DFT results

- Gd2HfO5 (Cmcm): r2SCAN meta-GGA ΔH_f -3.7 eV atom⁻¹
- CrGeRuTi (F-43m): DFT (PBE) ΔH_f -0.4 eV atom⁻¹
- L21 AlFe2Ti: r2SCAN meta-GGA ΔH_f -0.3 eV atom⁻¹
- Heusler InMnNi2: r2SCAN meta-GGA ΔH_f -0.2 eV atom⁻¹ [experiment: formation enthalpy = -97.99 kJ/mol (298 K, direct reaction calorimetry)]
- KPtGa2 (R-3m): r2SCAN meta-GGA ΔH_f -0.5 eV atom⁻¹
- HgI2 (Pa-3): vdW-DF3-opt2 ΔH_f -0.2 eV atom⁻¹ [experiment: HgI2 (β (yellow, monoclinic)): formation enthalpy = -102.9 kJ/mol (298.15 K)]
- CoO4Sr2 (P2_1): r²SCAN+U ΔH_f -2.2 eV atom⁻¹
- F6MnSi (Pnn2): r²SCAN+U ΔH_f -3.3 eV atom⁻¹
- P2W3 (P-4m2): r2SCAN meta-GGA ΔH_f -0.1 eV atom⁻¹
- Br2IrLa2 (P-3m1): r²SCAN+rVV10 ΔH_f -1.6 eV atom⁻¹
- CaMn2P2 (P-3m1): r2SCAN meta-GGA ΔH_f -1.0 eV atom⁻¹
- β-AlNaO2: DFT (PBE) ΔH_f -2.6 eV atom⁻¹ [experiment: formation enthalpy = -273 kcal/mol (298 K)]